| Compound | Space group | System | Theory | Remark | Result | experimental value |
|---|---|---|---|---|---|---|
| AsGa₃P₂ | Cc | -3% equibiaxial strain in (001) | PBEsol | - | maximum first-shell bond length around gallium 2.422 Å; strain perpendicular to the (001) plane 1.452 % | - |
| Mo3ReS8 | Pmm2 | +1.5% uniaxial strain along [010] | GFN1-xTB (tight binding) | doubtful: it relaxed to a cell whose proportions differ from the given one's by over 8% | atomic volume 18.0 A^3/atom | - |
| cubic O₃SrTi | - | -4.5% equibiaxial strain in (111) | GLLB-SC | - | calculated minimum vertical band gap 4.002 eV | unstrained O3SrTi (cubic perovskite, Pm-3m): smallest direct gap 3.75 eV |
| GeMoS₈Y₂ | I-4m2 | - | B3LYP | - | calculated minimum vertical band gap 1.997 eV | - |
| Al3As2Sb | P3m1 | - | r2SCAN | - | calculated minimum vertical band gap 0.803 eV | - |
| Ag₂Al₂Cu | Immm | -1% equibiaxial strain in (001) | r2SCAN | - | calculated band gap Eg 0.00 eV | - |
| Cr₂MgO₄ | I4₁/amd | +1% equibiaxial strain in (001) | r2SCAN | - | direction-averaged hole mass mh (harmonic mean) 2.216 m_e; largest local magnetic moment (spin contribution) 2.837 μ_B; strain energy Es 1.421 meV atom⁻¹; mean in-plane stress σ∥ (positive = tensile) 2.310 GPa | unstrained Cr2MgO4 (I41/amd): ordered moment 1.63 μB (for Cr, neutron powder diffraction) |
| CoNi₂Si₆ | Cmmm | - | PET-OMat-S (machine-learned potential) | - | energy relative to the I4/mmm ordering -1.522 meV atom⁻¹ | - |
| MoS₃SeW | Cm | -0.75% equibiaxial strain in (100) | PBE | - | direction-averaged hole mass mh (harmonic mean) 0.824 m_e | - |
| Ge₃Si₁₃ | Cm | +0.8% equibiaxial strain in (001) | PET-OMAD-S (machine-learned potential) | - | strain energy Es 1.199 meV atom⁻¹; mean in-plane stress σ∥ (positive = tensile) 1.189 GPa | - |
| AlAuO₂ | P6₃/mmc | in the unit cell of AuGaO₂ | r2SCAN | - | calculated minimum vertical band gap 2.457 eV | - |
| rock-salt HNi | - | - | AM05 | - | atomic volume 6.2 A^3/atom | - |